Computed values

| Compound | Space group | System | Functional | Remark | Result | expt. |
|---|---|---|---|---|---|---|
| hexagonal Co$_{2}$PBr | P$\bar{6}$m2 | -1.5% equibiaxial strain in (0001), other strain components zero | PBEsol | without LO-TO splitting | highest Γ-point phonon frequency 441 cm^-1 | - |
| Ge5Si7 | P3m1 | -2% uniaxial strain along [1-100] | GFN1-xTB (tight binding) | - | mean atomic volume 23 Å³/atom | - |
| rhombohedral AsSbSTe$_{2}$ | R3m | external pressure of 3 GPa | LDA | - | mean atomic volume 24 Å³/atom | - |
| SiSb | Fm-3m | - | PBE | - | enthalpy of formation 0.3 eV/atom | - |
| orthorhombic ordered Si$_{0.5}$Ge$_{0.5}$ | Pmma | under biaxial strain of +1% in the (001) plane | PBEsol | - | total energy per atom referenced to zero strain 1.964 meV atom⁻¹; mean in-plane stress σ$_{∥}$ (positive = tensile) 1.445 GPa | - |
| orthorhombic ordered W$_{0.25}$Mo$_{0.75}$Ru$_{3}$ | Pmm2 | -1% [001] uniaxial strain | PBEsol | doubtful | total energy per atom referenced to zero strain 1.868 meV atom⁻¹ | - |
| trigonal Zn$_{3}$S$_{2}$Se | P3m1 | - | rSCAN | - | electron effective mass 0.18 m0 | - |
| L12 Fe$_{3}$Ge | - | -1% [110] uniaxial strain | PBEsol | - | near-Fermi-level density of states (DOS, window half-width ≈ 0.2 eV) 0.756 states/eV per atom; mean carrier speed at the Fermi energy 2.397 10⁵ m/s; spin polarization ratio near the Fermi energy -62.36 %; highest spin magnetic moment among all atomic sites 2.114 Bohr magnetons; total energy per atom referenced to zero strain 0.802 meV atom⁻¹; uniaxial stress (+ tensile, − compressive) -2.161 GPa | unstrained Fe3Ge (Pm-3m): ordered moment = 2.2 μB (for Fe, magnetization and Mossbauer spectroscopy) |
| LuInO3 | C2/m | - | HSE06@PBE | - | calculated band gap 4.1 eV | - |
| indium sulfide (InS) | - | 2D slab, under an in-plane biaxial strain of +3% | HSE06@PBE | - | calculated band gap 2.2 eV | - |
| monoclinic TiSiN$_{2}$O | P2$_{1}$ | - | MS2 | - | calculated minimum vertical band gap 2.809 eV | - |
| β-WSi$_{2}$ | - | under biaxial strain of -4.5% in the (0001) plane | PBEsol | - | mean atomic volume 13 Å³/atom | unstrained WSi2 (I4/mmm): volume = 13.48 Å³/atom (diffraction) |